DFT results

According to DFT-PBE, HoCoBS (P4/nmm) (remark: 4f moments left out) has a magnetic moment of 0.0 μB per atom. According to PBE0, Cu(OH)F (P21/c) has a magnetic moment of 0.2 μB per atom. At the r2SCAN+rVV10 level, Sr11Bi3N3Te2 (#123) shows a formation energy of -1.2 eV per atom. At the r2SCAN+rVV10 level, Cs3Bi2Br9 perovskite shows a volume of 38 Å³ per atom. As measured, it has a volume of 38.79 Å³/atom (diffraction). At the r2SCAN+U level, MnMo2O4 (Cmcm) shows a largest atomic moment of 4.19 μB, a magnetisation of 0.00 T and a lead of parallel spins over the best other order of -185 meV per magnetic atom. At the DFT-r2SCAN level, Ti2Cr3Si (#194) shows a volume of 13 Å³ per atom. At the r2SCAN+rVV10 level, VF2 (#149) shows a volume of 12 Å³ per atom. When VF2 (P42/mnm) is measured, the volume is 12.44 Å³/atom (diffraction). According to DFT-r2SCAN, orthorhombic perovskite PbRuO3 (#62) has a calculated band gap of 0.0 eV. At the a learned potential, harmonic, on a structure that the potential relaxed and DFT didn't level, Na2Nb3Tc3Te6 (#174) (element: Na) shows a lowest optical phonon at Γ (negative if imaginary) by a learned potential of 43 cm⁻¹, a highest phonon at Γ without the LO shift by a learned potential of 278 cm⁻¹, a lowest phonon among the waves that double the cell (negative if imaginary) by a learned potential of 22 cm⁻¹, a most imaginary phonon (negative, or 0 if there is none) by a learned potential of 0 cm⁻¹, a top of the phonon spectrum by a learned potential of 281 cm⁻¹ and a mean phonon frequency by a learned potential of 150 cm⁻¹. According to DFT-HSE06, Fr2ZrAs2 (#224) has a calculated least direct gap of 0.72 eV. According to r2SCAN+rVV10, CsMnFeTe3 (#44) has a volume of 36 Å³ per atom. According to DFT-r2SCAN, IrPS (#31) has a density of 9.04 g/cm³, an energy above competing phases of 36 meV/atom and a cohesive energy of 5.34 eV/atom. Experimentally, IrPS (pyrite type) has a density of 9.4 g/cm³ (298 K, X-ray density).